According to PBE+D3, LiSAF (LiSAF) has a volume of 12.9 Å³ per atom.
According to LAK, C-type gadolinium oxide has a volume of 16.2 Å³ per atom. In the lab, Gd2O3 (Ia-3) shows a volume of 15.70 Å³/atom (diffraction).
At the BEEF-vdW level, rubidium chlorate (R3m) shows a volume of 19.7 Å³ per atom. When it is measured, the volume is 17.51 Å³/atom (diffraction).
At the optB88-vdW level, Heusler Rh2MnGe (Fm-3m) shows a volume of 13.9 Å³ per atom.
According to PBEsol, at 300 K with vibrations, on the crystal relaxed again in that, MnP-type chromium arsenide has a volume of 15.6 Å³ per atom. When CrAs (Pnma) is measured, the volume is 15.57 Å³/atom (diffraction).
According to r²SCAN+D3, manganese metagermanate (Pbca) (remark: D3 may have made this false) has a volume of 12.1 Å³ per atom. Measurements on it find a volume of 12.20 Å³/atom (diffraction).
According to PBE+U, KV4O10 (Cmcm) has a volume of 14.0 Å³ per atom. In the lab, it shows a volume of 13.26 Å³/atom (diffraction).
According to RPBE, Mg7Si4O14(OH)2 (C2) has a volume of 10.0 Å³ per atom. When Mg7Si4O14(OH)2 (Pmma) is measured, the volume is 9.28 Å³/atom (diffraction).
At the MACE-MPA-0 (a learned potential that was trained on PBE), at its own relaxed structure and not DFT's level, pyrite-type osmium disulfide (Pa-3) shows a volume of 15.1 Å³ per atom. When it is measured, the volume is 14.79 Å³/atom (diffraction).
According to r²SCAN-L, Tl3CuNb2Se12 (P21/c) has a volume of 27.9 Å³ per atom. Experimentally, it has a volume of 26.09 Å³/atom (175 K, diffraction).
At the r²SCAN+D4 level, terbium iron garnet (Ia-3d) shows a volume of 11.8 Å³ per atom. When it is measured, the volume is 12.02 Å³/atom (diffraction).
At the revTPSS level, beta-beryllium iodide (remark: it relaxed far from the starting structure) shows a volume of 38.7 Å³ per atom. Experiment gives it a volume of 33.01 Å³/atom (diffraction).
According to optB88-vdW, GdPdBi (F-43m) has a volume of 25.8 Å³ per atom.
According to RPBE, spinel cadmium chromium sulfide (Fd-3m) has a volume of 20.3 Å³ per atom. As measured, it has a volume of 19.05 Å³/atom (diffraction).
At the AFQMC level, rocksalt sodium bromide (on the r2SCAN+rVV10 structure) (remark: in a supercell of 8 atoms, carried to the infinite crystal by the RPA) shows a volume of 25.9 Å³ per atom. Experiment gives it a volume of 26.64 Å³/atom (diffraction).
At the HSE06+D3 level, WOCl4 (I4) (remark: D3 may have made this false) shows a volume of 23.1 Å³ per atom. In experiments on WOCl4 (I4), the volume is 23.94 Å³/atom (diffraction).